Task: estimate the PBEsol result for V2WC2 (space group R-3m) (in the TiV2C2 lattice).
Answer: min. optical phonon freq. at Γ (imag. as negative) 174.4 1/cm

Q: What does PET-OMAD-S+D3(BJ) (machine-learned potential) give for chalcopyrite ZnGeP2 (space group I-42d) (remark: without LO-TO splitting)?
A: The highest optical phonon frequency at Γ is 400 1/cm.
In experiments on it, the highest zone-centre phonon is 399 cm⁻¹ (optical phonon spectroscopy).

Task: estimate the SevenNet-l3i5 (machine-learned potential) result for Be2GeSiAs4 (space group I-4).
Answer: V/N 20 A^3/atom

Q: What does r2SCAN give for Al3In4P6As (space group R3m)?
A: The harmonic mean of the directional hole effective masses is 0.293 m_0.

Task: estimate the PBEsol result for Al3CdRu2 (space group Cmmm) (remark: without LO-TO splitting).
Answer: highest optical phonon frequency at Γ 356 1/cm

Q: What does HSE12 give for AlZnTi2 (space group I4/mmm)?
A: The V/N is 16 A^3/atom.

Task: estimate the B3LYP+SOC result for Ge5S2Se2Te (space group R3m).
Answer: calculated bandgap 0.9 eV

Q: What does HSE06 give for ordered Cd0.75Hg0.25S0.5Te0.5 (space group P3m1) (-1% strain applied along the [0001] axis)?
A: The calculated bandgap is 0.3 eV.